{"formula": "Na2NbO2", "sg": "P63/mmc", "xc": "DFT-r2SCAN", "magnetization M [μB per atom]": 0.0}
{"formula": "NaSrZn2Ge2", "sg": "P-3m1", "xc": "DFT-r2SCAN", "magnetization M [μB per atom]": 0.0}
{"formula": "trirutile iron(III) tellurate", "xc": "r2SCAN+U", "volume [A^3/atom]": 11, "observed": "volume 10.71 Å³/atom (diffraction)"}
{"formula": "Sm3Mg2N5S2", "sg": "P4/nmm", "xc": "r2SCAN+rVV10", "heat of formation [eV atom⁻¹]": -1.4}
{"formula": "ZrPd3", "sg": "Pm-3m", "xc": "the RPA on formation and cohesion (on PBEsol's orbitals)", "RPA cohesive energy [eV atom⁻¹]": 5.00}
{"formula": "TbPd5In4", "sg": "R-3m", "xc": "DFT-PBE", "volume [A^3/atom]": 19}
{"formula": "vacancy-ordered double perovskite cesium hexabromohafnate", "sg": "Fm-3m", "xc": "GW (G0W0 from r2SCAN)", "calculated E_gap [eV]": 5.8}
{"formula": "KCuF5", "sg": "P21", "case": "metal: K, role: cathode", "xc": "DFT-r2SCAN", "average potential for potassium uptake down to 1.5 V [V]": 4.01, "gravimetric K capacity (1.5 V lower cut-off) [mAh/g]": 542, "volumetric change when discharged against potassium to a 1.5 V cut-off [%]": 110}
{"formula": "lithium fluoride", "sg": "R3m", "xc": "DD-r2SCANH", "DD-r2SCANH minimum direct gap minus fundamental gap [eV]": 0.00}
{"formula": "Li3BeH5", "sg": "Fm-3m", "xc": "DFT-r2SCAN", "heat of formation [eV atom⁻¹]": -0.3}
{"formula": "Sr3Be2O5", "sg": "P21/c", "xc": "DFT-HSE06", "heat of formation [eV atom⁻¹]": -2.8}
{"formula": "NaInTe2", "sg": "I4/mcm", "xc": "DFT-r2SCAN", "magnetization M [μB per atom]": 0.0}